DFT results

| Crystal | Space group | Case | measured | Method | Remark | Result |
|---|---|---|---|---|---|---|
| chalcopyrite silver aluminum telluride | - | - | - | PBE | - | G_Hill 17.56 GPa; polycrystalline Young's modulus (Hill) 47.28 GPa; elastic stiffness constant C11 67.57 GPa; elastic stiffness constant C12 43.31 GPa; elastic stiffness constant C13 44.05 GPa |
| CoAgCu3 | I4mm | - | - | EAM (force field) | - | G_Hill 35.08 GPa; polycrystalline Young's modulus (Hill) 95.56 GPa; elastic stiffness constant C11 164.6 GPa; elastic stiffness constant C12 64.49 GPa; elastic stiffness constant C13 108.5 GPa; elastic stiffness constant C33 159.9 GPa |
| WMoSSe3 | Cm | - | - | PET-OMat-S+D3(BJ) (machine-learned potential) | - | G_Hill 35.54 GPa; polycrystalline Young's modulus (Hill) 87.74 GPa; Poisson's ratio (Hill) 0.234 |
| zinc-blende ZnSe | F-43m | - | shear modulus = 29.1 GPa, Young's modulus = 69 GPa, C44 = 44.1 GPa (cubic ZnS structure) | revPBE | - | G_Hill 19.21 GPa; polycrystalline Young's modulus (Hill) 50.33 GPa; elastic stiffness constant C44 26.38 GPa |
| WTaAl10 | P312 | - | - | PET-OMat-S (machine-learned potential) | - | G_Hill 89.75 GPa; polycrystalline Young's modulus (Hill) 212.4 GPa; elastic stiffness constant C11 211.2 GPa; elastic stiffness constant C12 46.12 GPa; elastic stiffness constant C13 64.56 GPa; elastic stiffness constant C33 238.5 GPa |
| TiNbVSi6 | P2 | - | - | SevenNet-l3i5 (machine-learned potential) | - | G_Hill 63.40 GPa; polycrystalline Young's modulus (Hill) 169.1 GPa |
| In2GaAlSe6 | P-6m2 | - | - | MACE-MPA-0 (machine-learned potential) | - | G_Hill 13.57 GPa; polycrystalline Young's modulus (Hill) 37.74 GPa; elastic stiffness constant C11 77.77 GPa; elastic stiffness constant C12 68.37 GPa; elastic stiffness constant C13 32.46 GPa; elastic stiffness constant C33 97.77 GPa |
| Zn4STe3 | Pmm2 | - | - | Stillinger-Weber (force field) | - | G_Hill 27.87 GPa; polycrystalline Young's modulus (Hill) 74.19 GPa; Poisson's ratio (Hill) 0.331; aggregate compressional wave velocity VP 4.531 km/s; polycrystalline shear wave velocity 2.278 km/s; Debye temperature ΘD from the average sound velocity 256.3 K |
| Pb3GeSe4 | P4/mmm | - | - | SevenNet-0 (machine-learned potential) | - | G_Hill 23.05 GPa; polycrystalline Young's modulus (Hill) 58.81 GPa; elastic stiffness constant C11 75.90 GPa; elastic stiffness constant C12 49.09 GPa; elastic stiffness constant C13 9.01 GPa; elastic stiffness constant C33 108.0 GPa |
| RhCo4 | I4/mmm | - | - | MACE-MPA-0 (machine-learned potential) | - | G_Hill 103.7 GPa; polycrystalline Young's modulus (Hill) 267.3 GPa; elastic stiffness constant C11 360.8 GPa; elastic stiffness constant C12 89.87 GPa; elastic stiffness constant C13 180.7 GPa; elastic stiffness constant C33 275.8 GPa |
| In2GaPSb2 | Imm2 | - | - | PBE | doubtful | G_Hill 24.47 GPa; polycrystalline Young's modulus (Hill) 62.02 GPa; Poisson's ratio (Hill) 0.267; empirical Vickers hardness estimate 3.696 GPa; aggregate compressional wave velocity VP 3.855 km/s; polycrystalline shear wave velocity 2.173 km/s |
| Pt2NiAg2Cu7 | Pmm2 | - | - | SevenNet-l3i5 (machine-learned potential) | - | G_Hill 51.96 GPa; polycrystalline Young's modulus (Hill) 140.5 GPa; Poisson's ratio (Hill) 0.352; aggregate compressional wave velocity VP 4.472 km/s; polycrystalline shear wave velocity 2.138 km/s; Debye temperature ΘD from the average sound velocity 300.6 K |
| LaZn | Pm-3m | on the lattice of YZn | - | PET-OMat-S (machine-learned potential) | - | G_Hill 21.66 GPa; polycrystalline Young's modulus (Hill) 59.64 GPa; elastic stiffness constant C11 87.27 GPa; elastic stiffness constant C12 77.06 GPa; elastic stiffness constant C44 50.34 GPa; Poisson's ratio (Hill) 0.377 |
| GaSc2N3 | I4/mmm | - | - | r²SCAN | - | G_Hill 146.5 GPa; polycrystalline Young's modulus (Hill) 356.9 GPa; elastic stiffness constant C11 423.0 GPa; elastic stiffness constant C12 61.60 GPa; elastic stiffness constant C13 140.8 GPa |
| BiAl3O6 | R3 | - | - | SevenNet-0 (machine-learned potential) | - | G_Hill 83.93 GPa; polycrystalline Young's modulus (Hill) 214.2 GPa; elastic stiffness constant C11 318.1 GPa; elastic stiffness constant C12 129.6 GPa; elastic stiffness constant C13 75.27 GPa; elastic stiffness constant C33 257.5 GPa |
| SiSn | P63mc | - | - | GFN1-xTB (tight binding) | - | G_Hill 22.47 GPa; polycrystalline Young's modulus (Hill) 60.31 GPa; elastic stiffness constant C11 92.54 GPa; elastic stiffness constant C12 51.45 GPa; elastic stiffness constant C13 40.68 GPa; elastic stiffness constant C33 122.4 GPa |
| AgLiTaNbO6 | R3 | - | - | MACE-MPA-0 (machine-learned potential) | - | G_Hill 49.62 GPa; polycrystalline Young's modulus (Hill) 128.1 GPa; elastic stiffness constant C11 180.6 GPa; elastic stiffness constant C12 61.88 GPa; elastic stiffness constant C13 63.16 GPa; elastic stiffness constant C33 179.5 GPa |
| zinc-blende indium antimonide | F-43m | - | shear modulus = 22.1 GPa (isotropic average of measured elastic constants), Young's modulus = 61.9 GPa (zincblende, isotropic polycrystal average), C11 = 67.2 GPa (ZnS type, single crystal, adiabatic), C12 = 36.45 GPa (300 K, ultrasound), C44 = 31.11 GPa (298 K), Poisson's ratio = 0.27 (sphalerite) | PET-MAD-S 1.6 (machine-learned potential) | - | G_Hill 21.38 GPa; polycrystalline Young's modulus (Hill) 55.28 GPa; elastic stiffness constant C11 62.62 GPa; elastic stiffness constant C12 35.40 GPa; elastic stiffness constant C44 28.94 GPa; Poisson's ratio (Hill) 0.293 |
| In3SbPAs | P3m1 | - | - | PBE | doubtful | G_Hill 20.92 GPa; polycrystalline Young's modulus (Hill) 54.49 GPa; elastic stiffness constant C11 75.15 GPa; elastic stiffness constant C12 35.92 GPa; elastic stiffness constant C13 25.14 GPa; elastic stiffness constant C33 90.35 GPa |
| RuSi2 | Fm-3m | on the lattice of CoSi2 | - | PET-OMAD-S (machine-learned potential) | - | G_Hill 35.64 GPa; polycrystalline Young's modulus (Hill) 103.6 GPa; elastic stiffness constant C11 413.4 GPa; elastic stiffness constant C12 356.9 GPa; elastic stiffness constant C44 41.64 GPa |
| FePtNi | P3m1 | - | - | EAM (force field) | - | G_Hill 47.60 GPa; polycrystalline Young's modulus (Hill) 130.6 GPa; elastic stiffness constant C11 272.6 GPa; elastic stiffness constant C12 147.2 GPa; elastic stiffness constant C13 109.0 GPa; elastic stiffness constant C33 261.2 GPa |
| zinc-blende SiGe | - | - | - | Tersoff (force field) | - | G_Hill 56.96 GPa; polycrystalline Young's modulus (Hill) 140.1 GPa; energy difference ΔE with respect to the P3m1 phase -1.25 meV atom⁻¹; Poisson's ratio (Hill) 0.230; empirical Vickers hardness estimate 8.601 GPa; aggregate compressional wave velocity VP 6.424 km/s |
| AsNbO4 | Cmmm | - | - | MACE-MPA-0 (machine-learned potential) | - | G_Hill 64.56 GPa; polycrystalline Young's modulus (Hill) 167.4 GPa; Poisson's ratio (Hill) 0.297; aggregate compressional wave velocity VP 6.588 km/s; polycrystalline shear wave velocity 3.543 km/s; Debye temperature ΘD from the average sound velocity 507.8 K |
| Pt2Ni2GeSi | P-6m2 | - | - | MACE-MPA-0 (machine-learned potential) | - | G_Hill 28.56 GPa; polycrystalline Young's modulus (Hill) 81.61 GPa; elastic stiffness constant C11 257.2 GPa; elastic stiffness constant C12 216.6 GPa; elastic stiffness constant C13 151.1 GPa; elastic stiffness constant C33 208.8 GPa |